First-principles data

Ag3Pt (Pm-3m, cubic) (at a pressure of 8 GPa) was studied in SCAN, where its near-Fermi-level density of states (DOS, window half-width ≈ 0.2 eV) equals 0.267 states/eV per atom and its mean Fermi speed equals 9.127 10⁵ m/s.

half-Heusler GePdTi was studied in PET-OMat-S (machine-learned potential), where its enthalpy of formation equals -0.62 eV per atom.

Si8Ta3Ti (C222, orthorhombic) was studied in MACE-MPA-0 (machine-learned potential), where its maximum phonon frequency at Γ (simulation cell) equals 370.8 1/cm and its mixing energy relative to TiSi2 and TaSi2 in the Fddd structure equals 0.689 meV per atom.

Cl2CuNNa4 (Immm, orthorhombic) was studied in PBEsol, where its incompressibility equals 32 GPa.

Li2O (Fm-3m) (+1.5% uniaxial strain along [001]) was studied in HSE06, where its computed smallest direct gap equals 7.074 eV, its E_strain equals 1.192 meV per atom and its σ (uniaxial, tension positive) equals 3.201 GPa.

Within HISS, AsCa2Cu2P (P-6m2, hexagonal) is found to have a computed E_g of 0.84 eV.

Within PBEsol, AlBi2Ga3P2 (C2, monoclinic) is found to have an enthalpy of formation of -0.14 eV per atom.

Within r2SCAN50, Al3Ga2InSb6 (P3m1, trigonal) (+1% equibiaxial strain in (11-20)) is found to have a computed E_g of 2.69 eV.

Within HSE06, Ag5Ni (Cmmm, orthorhombic) (+1.5% equibiaxial strain in (001)) is found to have a lowest optical phonon frequency at Γ (imaginary shown as negative) of 82.61 1/cm.

Ba2I2MgSe2 (I4/mmm, tetragonal) was studied in TASK, where its harmonic mean of the directional hole effective masses equals 0.705 m_0.

Within HSE06+D3, hexagonal close-packed argon is found to have a computed smallest direct gap of 10.20 eV. In experiments on Ar (Fm-3m), the band gap is 14.2 eV (exciton series limit in absorption and reflection).

silicon(IV) oxide (Ima2, orthorhombic) was studied in CAM-B3LYP, where its volume equals 18.3 Å³/atom. In experiments on SiO2 (P3221), the volume is 12.56 Å³/atom (diffraction).

Within r²SCAN, CoIrNbSi2 (I-4m2, tetragonal) is found to have a lowest optical phonon frequency at Γ (imaginary shown as negative) of 96.03 1/cm.

Within SCAN, gallium orthovanadate (I-4, tetragonal) (at a pressure of 6 GPa) is found to have a computed E_g of 3.63 eV.

Within AM05, AgAt6Au2Li3 (P31m, trigonal) (remark: doubtful: it includes the strain energy of another functional's geometry) is found to have an enthalpy of formation of -0.61 eV per atom.

Within r2SCAN+SOC, Au2B (P6_3/mmc, hexagonal) (lattice fixed to that of Pt2B) is found to have a near-Fermi-level density of states (DOS, window half-width ≈ 0.2 eV) of 0.298 states/eV per atom.

CdI2-type germanium ditelluride was studied in LDA, where its enthalpy of formation equals -0.01 eV per atom.

Cs4Li2Na2Se3Te (Fmm2, orthorhombic) was studied in r2SCAN+D3(BJ), where its mean electronic dielectric constant ε_∞ equals 3.921 and its mean long-wavelength refractive index equals 1.980.

Within rMGGAC, BaMnWO6 (P312) (+2% uniaxial strain along [11-20]) (remark: doubtful: the run may have ended in a false, metastable or unconverged electronic or spin state) is found to have a largest on-site spin moment of 2.906 μ_B.

Within B3LYP, As2BaO8Ti (P-3, trigonal) is found to have a computed smallest direct gap of 5.072 eV.

Within AM05, ordered AlAs0.4Sb0.6 (R3m, rhombohedral) (remark: doubtful: it includes the strain energy of another functional's geometry) is found to have an enthalpy of formation of -0.17 eV per atom.

GaAlP2 (Pmm2) was studied in PBEsol, where its lowest optical phonon frequency at Γ (imaginary shown as negative) equals 78.04 1/cm, its orientation-averaged phonon thermal conductivity at 300 K equals 35.77 W/(m·K) and its lattice thermal conductivity (κ_xx + κ_yy + κ_zz)/3 at 300 K with one isotope per element equals 36.65 W/(m·K).

F6HgRbSc (P312, trigonal) (uniaxial strain ε = +2.4% along [11-20]) was studied in r²SCAN (remark: doubtful: two programs disagree under PBEsol), where its cell length c equals 5.686 Å.

Within PBEsol, InRuSc2 (P4/mmm, tetragonal) (at a pressure of 3 GPa) is found to have a volume of 18.3 Å³/atom. Measurements on InRuSc2 (P4/mmm) at ambient pressure find a volume of 19.23 Å³/atom (293 K, diffraction).